First-principles data

AMSET (on r2SCAN's bands) gives Ba2SiSe4 [P21/m] a μ_n in the cell of 9.1 cm²/(V s) and a hole mobility in the cell of 8.4 cm²/(V s).
r2SCAN meta-GGA predicts that the (11-20) surface of Zr2IrAl3 [P63/mmc] has a surface energy of 1.93 J/m².
r2SCAN meta-GGA predicts that Ba2TeCl2 [Pnma] has a D_calc of 4.28 g cm⁻³ and an atomization energy per atom of 4.26 eV atom⁻¹.
Measurements on CdGa2O4 (cubic) find a formation enthalpy of -1355.6 kJ/mol (298 K). r2SCAN meta-GGA gives CdGa2O4 [Imma] a ΔE_f of -1.75 eV atom⁻¹.
r2SCAN meta-GGA gives Ti3GeN [Cmcm] a ΔE_f of -1.26 eV atom⁻¹.
r2SCAN meta-GGA predicts that Sc4CoGe8 [Pmm2] has a D_calc of 5.90 g cm⁻³, an energy relative to the most stable decomposition products of 39 meV/atom, an atomization energy per atom of 4.53 eV atom⁻¹ and a DOS at E_F of 0.41 per eV per atom.
r2SCAN meta-GGA predicts that Hf6Zn7 [R-3m] has a ΔE_f of -0.26 eV atom⁻¹.
r2SCAN meta-GGA gives Sr6ScAl(BO3)6 [R-3] a bulk modulus B_0 of 99 GPa.
r2SCAN+rVV10 gives chalcopyrite MgSnP2 a D_calc of 3.43 g cm⁻³, an energy relative to the most stable decomposition products of -4 meV/atom and an atomization energy per atom of 3.50 eV atom⁻¹.
r2SCAN+rVV10 predicts that orthorhombic MgSiN2 [Pna21] has a V/N of 10.6 Å3/atom.
r2SCAN meta-GGA gives the (10-12) surface of ScHf2N3 [P-3m1] an E_vac − E_F of 1.93 eV.
r2SCAN meta-GGA gives Mn13Fe3 [Amm2] a ΔE_f of 0.04 eV atom⁻¹.
r2SCAN meta-GGA gives the (100) surface of BaAl2H8 [P4/mnc] a surface energy of 0.17 J/m².
In experiments on La2O3 (P-3m1), the bulk modulus is 113 GPa (powder, high-pressure equation of state). r2SCAN+U gives hexagonal La2O3 [P-3m1] a bulk modulus B_0 of 122 GPa.
r2SCAN meta-GGA predicts that Zr4SiC3 [P63/mmc] has a shear strain at peak stress of 11 % and a theoretical shear strength of the (001) planes in the a direction of 11.22 GPa.
r2SCAN meta-GGA predicts that K2Mg3H8 [Cmmm] has a modulus of rigidity (G) of 32 GPa and a tensile modulus of 76 GPa.